{"compound": "Zn4Ta2O9", "space_group": "P-3c1", "system": "+3% biaxial strain in the (10-10) plane, other dimensions held", "method": "SevenNet-l3i5+D3(BJ) (machine-learned potential)", "energy relative to the unstrained cell [meV/atom]": 19.80, "mean in-plane stress, positive in tension [GPa]": 8.603}
{"compound": "monoclinic Ga2Al2P2AsSb", "space_group": "Cm, No. 8", "system": "biaxially strained by -0.5% in the (100) plane", "method": "DFT (PBEsol)", "volume [Å³/atom]": 22.7}
{"compound": "tetragonal Ca5OS4", "space_group": "I4/mmm, No. 139", "method": "MACE-MPA-0 (machine-learned potential)", "lowest optical phonon at the zone centre (negative if imaginary) [cm⁻¹]": -142.8}
{"compound": "tetragonal ordered W0.5Mo0.5O3", "space_group": "P4/n, No. 85", "system": "-0.75% [100] uniaxial strain", "method": "vdW-DF-cx", "remark": "doubtful", "hole mass (harmonic mean over directions) [m_e]": 1.128}
{"compound": "rock-salt TiN", "space_group": "Fm-3m", "system": "-0.75% biaxial strain in the (001) plane", "method": "GFN1-xTB (tight binding)", "remark": "without LO-TO splitting", "top optical phonon [cm-1]": 305}
{"compound": "orthorhombic triiron carbide (Fe3C)", "space_group": "Pnma, No. 62", "system": "biaxially strained by -1.5% in the (100) plane", "method": "DFT (PBEsol)", "remark": "doubtful", "strain normal to the (100) plane [%]": 1.211}
{"compound": "Hf2MnCo", "space_group": "P4/mmm", "system": "P4/mmm order with 67% unlike pairs", "method": "r2SCAN meta-GGA", "density of states within about 0.4 eV of the Fermi level [states/eV per atom]": 0.579}
{"compound": "monoclinic FeMn2O3", "space_group": "P2/m, No. 10", "system": "biaxially strained by -2.25% in the (001) plane", "method": "DFT (PBE)", "net moment [μB/atom]": 2.17}
{"compound": "SnHfSiO6", "space_group": "P2221", "system": "P2221 order with 0% unlike pairs", "method": "revPBE", "volume [Å³/atom]": 20.6}
{"compound": "PdNi3", "space_group": "C2/m", "system": "+0.8% uniaxial strain along [001]", "method": "revPBE", "net moment [μB/atom]": 0.60, "measured": "unstrained Ni0.75Pd0.25 (alloy, Fm-3m): saturation moment per atom 0.59 μB"}
{"compound": "K6ZnS4", "space_group": "P63mc", "method": "PET-OMAD-S (machine-learned potential)", "volume [Å³/atom]": 28.0}
{"compound": "orthorhombic Al8CuRh2Nb", "space_group": "Cmmm, No. 65", "method": "PW91", "computed band gap [eV]": 0.00}